{"formula": "CuSnO2", "sg": "P4mm", "xc": "PBE+D3(BJ)", "elastic constant C13 [GPa]": 27.22, "elastic constant C33 [GPa]": 14.30, "elastic constant C44 [GPa]": 3.90, "polycrystalline Poisson's ratio ν (Hill average)": 0.318}
{"formula": "MnPTe3", "sg": "R-3", "xc": "rev-vdW-DF2", "a-axis lattice constant [Å]": 6.888, "length of lattice vector c [Å]": 17.94, "volumetric mass density [g/cc]": 6.334, "average distance from each atom to its closest neighbor [Å]": 2.523}
{"formula": "Rb2OsCl3Br3", "sg": "Fmm2", "xc": "MACE-MPA-0 (machine-learned potential)", "remark": "without LO-TO splitting", "highest optical phonon frequency at Γ [cm⁻¹]": 295}
{"formula": "TaV2WO8", "sg": "Cmm2", "xc": "DFT (r2SCAN)", "remark": "not the ground state", "magnetic moment [μB/atom]": 0.42}
{"formula": "β-Si3N4", "sg": "P63/m", "case": "starting from the P63 structure", "xc": "DFT-LDA", "ε∞ (isotropic average)": 4.301, "observed": "electronic permittivity 4"}
{"formula": "ordered HgS0.5Se0.5", "sg": "Cm", "xc": "DFT (r2SCAN)", "volumetric mass density [g/cc]": 7.620, "average distance from each atom to its closest neighbor [Å]": 2.601, "a-axis lattice constant [Å]": 15.86, "b lattice parameter [Å]": 4.286, "length of lattice vector c [Å]": 7.429, "lattice parameter β (conventional cell) [°]": 117.9}
{"formula": "Mn2NiAuSb2", "sg": "R3m", "xc": "DFT (PBEsol)", "mean atomic volume [Å3/atom]": 18.8}
{"formula": "Ta3Nb2C5", "sg": "R-3m", "xc": "DFT (PBE)", "theoretical band gap [eV]": 0.00}
{"formula": "Pb2InPO6", "sg": "Pmm2", "xc": "r2SCAN+rVV10", "electron effective mass m* [m0]": 0.32}
{"formula": "HfNbCN", "sg": "P4/mmm", "xc": "DFT (PBEsol)", "bulk modulus [GPa]": 301}
{"formula": "InSbSe2Te", "sg": "R3m", "xc": "DFT (PBEsol)", "theoretical min. direct gap [eV]": 0.925}
{"formula": "In2GaAlO6", "sg": "P-6m2", "case": "applied [0001]–[11-20] shear of +1.5%", "xc": "DFT (PBE)", "electron effective mass m* [m0]": 0.22}
{"formula": "ZrSiC2", "sg": "P63mc", "xc": "DFT (PBEsol)", "mean atomic volume [Å3/atom]": 13.1}
{"formula": "rutile TiO2", "sg": "P42/mnm", "case": "-2% uniaxial strain parallel to [001]", "xc": "MACE-MPA-0 (machine-learned potential)", "strain energy [meV per atom]": 4.759, "uniaxial tensile stress (negative in compression) [GPa]": -7.193}
{"formula": "SrTiO3", "sg": "Amm2", "xc": "HSEsol", "theoretical min. direct gap [eV]": 3.667, "observed": "SrTiO3 (cubic perovskite, Pm-3m): smallest direct gap 3.75 eV"}
{"formula": "FePtNi2", "sg": "R-3m", "case": "+0.5% uniaxial strain along [0001]", "xc": "EAM (force field)", "mean atomic volume [Å3/atom]": 12.0}
{"formula": "wurtzite BP", "sg": "P63mc", "xc": "DFT-LDA", "polycrystalline shear modulus in the Voigt-Reuss-Hill approximation [GPa]": 171.9, "polycrystalline Young's modulus (Hill) [GPa]": 387.5, "elastic constant C11 [GPa]": 428.1, "elastic constant C12 [GPa]": 61.39, "elastic constant C13 [GPa]": 24.92, "observed": "BP (F-43m): shear modulus 136 GPa, Young's modulus 324 GPa"}
{"formula": "In3AlP4", "sg": "P3m1", "xc": "DFT (PBEsol)", "ΘD (elastic) [K]": 324.9}
{"formula": "AuSbTe2O8", "sg": "P2", "xc": "HSE06@PBE", "theoretical min. direct gap [eV]": 1.649}
{"formula": "ScYAl2O6", "sg": "P-3m1", "xc": "MACE-MPA-0+D3(BJ) (machine-learned potential)", "bulk modulus [GPa]": 181}
{"formula": "SnSSe", "case": "2D sheet", "xc": "hybrid DFT (HSE06)", "remark": "doubtful", "electron affinity (EA) [eV]": 5.16}
{"formula": "LaTiSc2O6", "sg": "I-42m", "xc": "MACE-MPA-0 (machine-learned potential)", "min. optical phonon freq. at Γ (imag. as negative) [cm⁻¹]": -258.9}
{"formula": "Ag4SiCO6", "sg": "C2", "xc": "DFT (PBE)", "volumetric mass density [g/cc]": 4.835, "average distance from each atom to its closest neighbor [Å]": 1.687, "a-axis lattice constant [Å]": 6.901, "b lattice parameter [Å]": 10.12, "length of lattice vector c [Å]": 6.456, "lattice parameter β (conventional cell) [°]": 120.2}
{"formula": "GeSiO4", "sg": "P63", "case": "at 12 GPa", "xc": "DFT (PBEsol)", "electron effective mass m* [m0]": 0.73}
{"formula": "ZrTiSe4", "sg": "P2/m", "case": "+3% biaxial strain in the (100) plane", "xc": "PBE+D3(BJ)", "mean atomic volume [Å3/atom]": 23.4, "observed": "unstrained ZrTiSe4 (P2/m): volume 23.13 Å³/atom (diffraction)"}
{"formula": "Ti3Si5C8", "sg": "P-4", "xc": "DFT (r2SCAN)", "electron effective mass m* [m0]": 0.67}
{"formula": "SiGe", "sg": "Cc", "case": "-1% biaxial strain in the (010) plane", "xc": "DFT (PBEsol)", "d_max from Ge to its first coordination shell [Å]": 2.450, "strain along the (010) plane normal [%]": 0.516}
{"formula": "LiGeTaO5", "sg": "C2/c", "case": "+2.4% uniaxial strain along [010]", "xc": "HSE06@PBE", "theoretical band gap [eV]": 5.78}
{"formula": "La2Al3Sn", "sg": "Pmm2", "xc": "DFT (PBEsol)", "remark": "without LO-TO splitting", "highest optical phonon frequency at Γ [cm⁻¹]": 401}
{"formula": "YSc3InN5", "sg": "Cmcm", "xc": "DFT (PBEsol)", "energy difference ΔE with respect to the I4mm ordered configuration [meV per atom]": 4.114}
{"formula": "TiRuO3", "sg": "R3c", "xc": "DFT (PBE)", "electron effective mass m* [m0]": 1.38}
{"formula": "HgZnSe2", "sg": "P3m1", "case": "+0.8% biaxial strain in the (10-10) plane", "xc": "TPSS", "strain energy [meV per atom]": 0.179, "mean in-plane stress σ∥ (positive = tensile) [GPa]": 0.604}